DFT results

Crystal & Symmetry & Case & Theory & Remark & Calculated energy gap [eV] & observed \\
\hline
Bi15V16AsO64 & I-4m2 & - & r²SCAN & - & 2.73 & - \\
Bi$_2$Si$_3$O$_9$ & P6$_3$/m, #176 & - & DD-RSH-CAM with spin-orbit coupling & - & 6.38 & - \\
CuHg$_2$GaSe$_4$ & I-42m, #121 & - & HSE & - & 0.51 & - \\
KNa$_3$WO$_5$ & C2/m, #12 & - & HSE & - & 5.37 & - \\
La$_8$NbV$_7$O$_{32}$ & P1, #1 & - & HSE & - & 5.25 & - \\
InGa$_3$N$_4$ & Cm, #8 & - & HSE & - & 2.18 & In0.25Ga0.75N (alloy, wurtzite, P63mc): band gap = 2.71 eV (film, spectroscopic ellipsometry) \\
YGa$_7$N$_8$ & Cm, #8 & - & G0W0 with spin-orbit coupling & - & 3.10 & - \\
zinc-blende ZnSe & F-43m, #216 & - & r²SCAN & - & 1.87 & band gap = 2.82 eV (zincblende, direct) \\
Tl$_2$ZnTe$_2$ & C2/c, #15 & - & r2SCAN+rVV10 & - & 0.84 & - \\
CuIn$_3$Sb$_2$Te$_2$ & Fmm2, #42 & - & HSE06+D3 & - & 0.64 & - \\
HgInPSe & Pmn2$_1$, #31 & - & HSE & - & 0.66 & - \\
SrInF$_5$ & C2/c, #15 & - & HSE & - & 6.93 & - \\
ErAgW2O8 & C2/m & - & DD-r2SCANH & 4f levels left out & 5.24 & - \\
CaSnO3 & Pnma & start: r²SCAN & GW (G₀W₀@r2SCAN) & - & 4.78 & optical gap = 4.44 eV (perovskite) \\
GaGeO$_3$ & P-31m, #162 & - & r²SCAN & - & 3.00 & - \\
CaNi2Ge2 & I4/mmm & - & HSE & - & 0.00 & - \\